Calculations on the (10-10) face of wurtzite CdSe (P6_3mc) (7.6 Å film) with HSE06+D3(BJ) yield a calculated minimum direct band gap of 2.192 eV. Experimentally, bulk CdSe (α, P63mc) has a band gap of 1.74 eV (298 K). With HSEsol, we obtain for a sheet of W2Mo2Se7Te (Pm) (1 layer) a calculated minimum direct band gap of 2.039 eV. Calculations on a film with its surfaces parallel to the (110) planes of KCl (about 11 Å thick, with Ag for the outermost K) with RPBE yield a calculated minimum direct band gap of 2.483 eV. Calculations on ordered Sc0.6In0.4N (I4/mmm) with PBE yield a calculated minimum direct band gap of 0.359 eV. With r2SCAN, we obtain for the (100) face of alpha-WO3 (P4/ncc) (10.5 Å film) a calculated minimum direct band gap of 1.837 eV. When bulk WO3 (P21/c) is measured, the smallest direct gap is 3.5 eV (direct optical gap, photoelectrochemical). With HSE06@PBE, we obtain for a two-dimensional structure of orthorhombic PbO (2 layers) a calculated minimum direct band gap of 3.589 eV. In the lab, bulk PbO (P4/nmm) shows a smallest direct gap of 2.84 eV (300 K, optical absorption). Calculations on the (11-20) face of CuPt-ordered GaP0.5As0.5 (6.0 Å film) with GLLB-SC yield a calculated minimum direct band gap of 1.367 eV. In the lab, GaP0.5As0.5 (alloy, F-43m) shows a smallest direct gap of 2.04 eV (polycrystal, 1e+17 carriers per cm³, 300 K, electroreflectance). Calculations on the (001) surface of In2PAs (P213) (7.4 Å film) with HSE06 (remark: doubtful: the cells may differ in a second way, such as a distortion that only some of them made, so their differences needn't come from the stated change) yield a calculated minimum direct band gap of 1.967 eV.